First-principles data

Q: What does HSE06@PBE give for AlInO3 in R3c?
A: The computed widest gap near the Fermi level is 3.804 eV and the computed gap between filled and empty levels is 3.804 eV.

Task: estimate the PBE+D3 result for B substituting for Si (site 1 of 2) in GeSi4C5 in Imm2 (12.5% B).
Answer: computed widest gap near the Fermi level 1.140 eV and computed gap between filled and empty levels 0.000 eV

Task: estimate the PBE0@PBE result for Mg3ZnSiGeO8 in P3m1.
Answer: computed widest gap near the Fermi level 6.139 eV and computed gap between filled and empty levels 6.139 eV

Task: estimate the DFT (PBEsol) result for Se substituting for Br in CdSbS2Br in C2/m (25% Se).
Answer: computed widest gap near the Fermi level 1.298 eV and computed gap between filled and empty levels 0.000 eV

Task: estimate the r2SCAN+D3(BJ) result for a neutral Mo vacancy (next to 6 Se) in W2Mo2SSe7 in Pm (24-atom cell).
Answer: computed widest gap near the Fermi level 0.202 eV and computed gap between filled and empty levels 0.000 eV

Q: What does DFT (PBEsol) give for the V_Li[0] defect (next to 8 Li) in cubic lithium antimonide (32 atoms per supercell) (remark: doubtful: the moment doesn't fit the electron count, so bands are partly filled on this k-mesh)?
A: The computed widest gap near the Fermi level is 0.744 eV and the computed gap between filled and empty levels is 0.000 eV.
Experiment gives undoped Li3Sb (β, Fm-3m) a band gap of 1.25 eV.

Q: What does HSE06 hybrid DFT give for the V_O[0] defect (next to 2 Si) in hexagonal titanium orthosilicate (TiSiO4) in P-6m2, hexagonal (36 atoms per supercell)?
A: The computed widest gap near the Fermi level is 4.731 eV and the computed gap between filled and empty levels is 4.731 eV.

Q: What does HSE06 hybrid DFT give for Se substituting for S in MnS in R-3m (1 in 14)?
A: The computed widest gap near the Fermi level is 2.549 eV, the computed gap between filled and empty levels is 2.549 eV, the net spin moment of the cell is 0.000 μB and the largest spin moment on one atom is 4.385 μB.

Task: estimate the HSEsol result for the V_N[0] defect (site 4 of 6) in monoclinic GaAlB4N6 in Cm, monoclinic (36 atoms per supercell).
Answer: computed widest gap near the Fermi level 2.419 eV and computed gap between filled and empty levels 0.000 eV

Q: What does r2SCAN meta-GGA give for orthorhombic B5P3As2 in Imm2, orthorhombic?
A: The computed widest gap near the Fermi level is 1.265 eV and the computed gap between filled and empty levels is 1.265 eV.

Task: estimate the r2SCAN+rVV10 result for SnGeO2 in P4/nmm (under -0.75% of biaxial strain in the (001) plane).
Answer: computed widest gap near the Fermi level 0.928 eV and computed gap between filled and empty levels 0.928 eV

Q: What does r2SCAN+rVV10 give for a neutral Sn-on-Ge antisite (site 1 of 2) in Sn3Ge2SiN8 in Pm (28-atom cell)?
A: The computed widest gap near the Fermi level is 1.508 eV and the computed gap between filled and empty levels is 1.508 eV.

Task: estimate the DFT (PBE) result for monoclinic HfGe2SiO8 in P2, monoclinic.
Answer: computed widest gap near the Fermi level 2.772 eV and computed gap between filled and empty levels 2.772 eV

Q: What does HSE06 hybrid DFT give for cesium tin(IV) iodide double perovskite?
A: The computed widest gap near the Fermi level is 2.254 eV and the computed gap between filled and empty levels is 0.994 eV.

Task: estimate the DFT (PBE) result for the N_O defect (site 1 of 3) in orthorhombic Na5MnO4 in Pmn2_1, orthorhombic (6.25% N-doped).
Answer: computed widest gap near the Fermi level 0.478 eV and computed gap between filled and empty levels 0.155 eV

Q: What does r2SCAN0 give for the H_i[0] defect in wurtzite boron phosphide (72 atoms per supercell)?
A: The computed widest gap near the Fermi level is 1.328 eV, the computed gap between filled and empty levels is 1.328 eV and the largest spin moment on one atom is 0.203 μB.
In the lab, undoped BP (F-43m) shows a band gap of 2.0 eV (300 K).

Task: estimate the revTPSS result for a neutral Mg-on-Zn antisite (site 1 of 2) in Mg5Zn3O8 in P-1 (32-atom cell).
Answer: computed widest gap near the Fermi level 2.523 eV and computed gap between filled and empty levels 2.523 eV

Q: What does DFT (PBEsol) give for triclinic InAl2Sb3 in P1, triclinic?
A: The computed widest gap near the Fermi level is 0.800 eV and the computed gap between filled and empty levels is 0.800 eV.

Task: estimate the r2SCAN+D3(BJ) result for Zn substituting for B (site 1 of 2) in AlB2P3 in P3m1 (1 in 8).
Answer: computed widest gap near the Fermi level 0.688 eV and computed gap between filled and empty levels 0.000 eV

Q: What does DFT-LDA give for the V_Ga[0] defect (next to 3 As and 1 P) in trigonal Ga3AlP3As in P3m1, trigonal (32 atoms per supercell) (remark: doubtful: the moment doesn't fit the electron count, so bands are partly filled on this k-mesh)?
A: The computed widest gap near the Fermi level is 0.482 eV and the computed gap between filled and empty levels is 0.000 eV.

Task: estimate the DFT (PBEsol) result for the V_Mg[0] defect in inverse spinel magnesium gallate in Imma, orthorhombic (28 atoms per supercell).
Answer: computed widest gap near the Fermi level 2.096 eV and computed gap between filled and empty levels 0.000 eV

Task: estimate the DFT (PBE) result for a two-dimensional structure of Bi2InSbS2Te4.
Answer: computed widest gap near the Fermi level 0.820 eV and computed gap between filled and empty levels 0.820 eV

Task: estimate the HSE06@PBE result for the Sr_Ba defect in tetragonal Ba2HfZrO6 in P4/mmm, tetragonal (on 1 of 6 sublattice sites).
Answer: computed widest gap near the Fermi level 5.181 eV and computed gap between filled and empty levels 5.181 eV

Task: estimate the HSE03 result for a neutral O interstitial in hexagonal La2O2S in P-3m1 (30-atom cell).
Answer: computed widest gap near the Fermi level 3.611 eV and computed gap between filled and empty levels 3.611 eV